Compound	Space group	Case	experiment	Theory	Remark	Calculated energy band gap [eV]
rhombohedral In₆GaSb₇	R3m	biaxially strained by +1.6% in the (0001) plane	-	PBE	-	0.0
monoclinic K₂Na₂H₄SeS₃	Cm	[100]–[010] shear strain: +6.75%	-	HSE03	-	3.7
Mo₆AgS₈ Chevrel phase	-	-0.75% [1-100] uniaxial strain	unstrained Mo6AgS8 (Chevrel, R-3): band gap = 0 eV (a metal, no gap)	GFN1-xTB (tight binding)	-	0.0
orthorhombic Mg₃Se₂S	Cmc2₁	+1.5% (010) biaxial strain, out-of-plane dimension fixed	-	HSE06@PBE	-	3.7
TiSi	F-43m	-	TiSi (Pnma): band gap = 0 eV (metallic, no gap)	HSE06	doubtful: the step to a band edge, which was taken from another method's bands, may not hold here	0.6
VPtSi	F-43m	on the lattice of VNiSi	-	LDA	-	0.0
monoclinic LiGaSTe	Pm	-	-	PBEsol	doubtful: the cell's symmetry or starting geometry may have kept it from a lower structure	0.0
Al5As4Sb	I-4m2	+0.5% biaxial strain in the (001) plane	-	HSEsol	-	1.8
trigonal PbGe₂C₃	P3m1	-	-	GW (G0W0@LDA)	-	1.3
monoclinic Li₂LaBiS₄	C2/m	-	-	mBJ	-	2.4
monoclinic Lu₂Sn₂O₇ (lutetium stannate)	C2/m	-	-	HSE06@PBE	-	4.4
orthorhombic Cs₂MnTe₂	Ibam	-	-	HSE06	-	2.7
rhombohedral KYS₂	R-3m	-	KYS2 (R-3m): band gap = 4.01 eV (doped, band edge in photoluminescence excitation)	HSE06@PBE	-	3.5
triclinic AlGaAs₂	P1	-	-	RPBE+D3	-	1.1
tetragonal Ba₂SrTi₃O₉	P4/mmm	+1% axial strain along [001] at fixed cross-section	-	HSE06	-	3.1
δ′-LiAl₃	Pm-3m	-	-	r²SCAN	-	0.0
trigonal Ga₄Te₂SeS	P3m1	biaxially strained by +2.4% in the (0001) plane	-	GW (G0W0@PBE)	doubtful: the step to a band edge, which was taken from another method's bands, may not hold here	0.0
monoclinic Ga₄SeTe₅	Cm	same cell size and shape as Sb₄SeTe₅	-	rVV10	-	0.0
tetragonal MoTiCN	P4/mmm	-	-	PW91	-	0.0
cubic Na₆CdBr₈	Fm-3m	same cell size and shape as Na₆CdCl₈	-	HSE06	-	4.6
ZrTi7Si8	Pmmm	+2% uniaxial strain along [100]	-	r²SCAN	-	0.0
RbZnCO3F	P-6m2	-	-	HSE06@PBE	-	2.8
tetragonal Ba₂LiScO₄	P4/mmm	biaxially strained by -0.5% in the (001) plane	-	PBEsol	-	1.8
monoclinic Ta₃Mo₂CrN₆	C2/m	biaxially strained by -1.5% in the (001) plane	-	PBEsol	-	0.0